Simulation summary

crystal, space group, system, method, remark, result, measured
BaZn, "R-3m, no. 166", -, r2SCAN, -, "density of states within about 0.4 eV of the Fermi level 0.981 states/eV per atom; Drude plasma energy (mean over directions) 2.645 eV; Drude plasma energy (in the basal plane) 2.937 eV; Drude plasma energy (along c) 1.933 eV; resistivity times mean free path, ρλ (mean over directions) 31.74 10⁻¹⁶ Ω m²; resistivity times mean free path, ρλ (in the basal plane) 25.89 10⁻¹⁶ Ω m²", -
BaPb3Se4, Cmmm, on the lattice of BaPb3S4, HSE06, -, theoretical smallest direct gap 0.996 eV, -
KLiZnTe2, P3m1, -, vdW-DF3-opt2, -, theoretical smallest direct gap 0.735 eV, -
RaAuSeF, "P4/nmm, no. 129", "(110) in-plane biaxial strain of -1.5%, no out-of-plane cell relaxation", PET-MAD-S 1.6 (machine-learned potential), -, "energy relative to the unstrained cell 3.823 meV/atom; mean in-plane stress, positive in tension -1.729 GPa", -
Zn2SnPbSb4, "I-4, no. 82", under an applied pressure of 3 GPa, PET-OMat-S (machine-learned potential), -, volume 31 Å³ per atom, -
LaNiCu2, "R-3m, no. 166", using the SrNiCu2 cell parameters, WC, -, density of states within about 0.2 eV of the Fermi level 0.900 states/eV per atom; mean Fermi velocity 2.672 10⁵ m/s, -
ZrNiSb, P63mc, -, PET-OMat-S (machine-learned potential), -, elastic constant C44 73.06 GPa; Poisson's ratio (Hill average) 0.280; longitudinal speed of sound in a polycrystal 4.841 km/s; transverse speed of sound in a polycrystal 2.675 km/s; elastic Debye temperature 335.9 K, -
SiSSe, "Ima2, no. 46", under biaxial strain of +1% in the (010) plane, HSE06+D3, -, theoretical smallest direct gap 3.804 eV, -
Cd3Mg3S4Te2, P3m1, -, r2SCAN, -, volume 27 Å³ per atom, -
Ba2ZrMnO6, "Fm-3m, no. 225", -, r2SCAN+rVV10, not the ground state, theoretical band gap 2.1 eV, -
Sn3S5Te, "P3m1, no. 156", using the Zr3S5Te cell parameters, vdW-DF3-opt1, -, theoretical band gap 0.0 eV, -
TiNbMoCo, "F-43m, no. 216", -, AM05, -, theoretical band gap 0.0 eV, -
HfPd2O6, "P-31m, no. 162", -, PBEsol, -, lowest optical phonon at the zone centre (negative if imaginary) 159.6 cm⁻¹, -
Al2InGaPSb3, "Amm2, no. 38", -, MACE-MPA-0 (machine-learned potential), -, formation energy -0.2 eV per atom, -
ordered Ba0.5Ca0.5Te, "R3m, no. 160", -, HSE06, -, theoretical band gap 2.3 eV, -
PtRh, Pmmn, -, PBEsol, -, volume 14 Å³ per atom, -
Ga2AlBN4, "P3m1, no. 156", -, PBEsol, -, volume 10 Å³ per atom, -
Co2NiAl, "P4/mmm, no. 123", uniaxial strain ε = -2% along [110], HSE06, -, net magnetic moment 0.8 μB per atom, -
Na2PbHgCl6, "R3, no. 146", -, r2SCAN, -, lowest optical phonon at the zone centre (negative if imaginary) 51.27 cm⁻¹; mean electronic relative permittivity 3.513; long-wavelength refractive index (mean over directions) 1.874; birefringence (extraordinary less ordinary index) 0.008, -
Mg2HgP2, P3m1, -, PET-OMAD-S (machine-learned potential), -, shear modulus (Hill average) 21.14 GPa; Young's modulus (Hill average) 57.07 GPa; elastic constant C11 103.4 GPa; elastic constant C12 62.32 GPa; elastic constant C13 34.95 GPa; elastic constant C33 101.3 GPa, -
SrV2O6, C2/m, -, vdW-DF3-opt2, doubtful: it relaxed to a cell whose proportions differ from the given one's by over 8%, mean electron effective mass 2.25 electron masses, -
LiO, "P-6m2, no. 187", under an applied pressure of 4 GPa, TASK, -, theoretical band gap 2.8 eV, "LiO (P63/mmc) at ambient pressure: optical gap = 3.0 eV (powder, 295 K, UV/Vis diffuse reflectance)"
TiMoNi2Zn2, P-3m1, -, SevenNet-0 (machine-learned potential), -, formation energy -0.2 eV per atom, -
HgZnSSe, "R3m, no. 160", under biaxial strain of -1% in the (0001) plane, HSE06, -, theoretical band gap 0.6 eV, -
Ca4B2O6BrCl, "P3m1, no. 156", -, HSE06, -, theoretical band gap 4.9 eV, -
W4VRu, "P4/mmm, no. 123", -, SCAN, -, density of states within about 0.2 eV of the Fermi level 0.833 states/eV per atom, -
LiIrSe2, "R-3m, no. 166", "(11-20) in-plane biaxial strain of +3%, no out-of-plane cell relaxation", r2SCAN, -, lowest optical phonon at the zone centre (negative if imaginary) -76.96 cm⁻¹, -
Sr4MnCuO6, "C2/m, no. 12", -, PBEsol+SOC, -, net magnetic moment 0.3 μB per atom, -
Y4C2SbAs, P-6m2, -, MS-PBEl, -, formation energy -0.8 eV per atom, -
CdY2ScC, "P4/mmm, no. 123", -, HSE06, -, elastic constant C33 186.8 GPa; elastic constant C44 67.01 GPa; Poisson's ratio (Hill average) 0.191; longitudinal speed of sound in a polycrystal 5.724 km/s; transverse speed of sound in a polycrystal 3.539 km/s; elastic Debye temperature 413.0 K, -
GaN, -, under +1.5% shear between [0001] and [1-100], r2SCAN, without LO-TO splitting, highest zone-center phonon frequency 696 cm⁻¹, "unstrained GaN (P63mc): highest zone-centre phonon = 692 cm⁻¹ (300 K, inelastic x-ray scattering)"
BaRh2GeP, "I4mm, no. 107", -, PET-OMAD-S (machine-learned potential), -, volume 20 Å³ per atom, -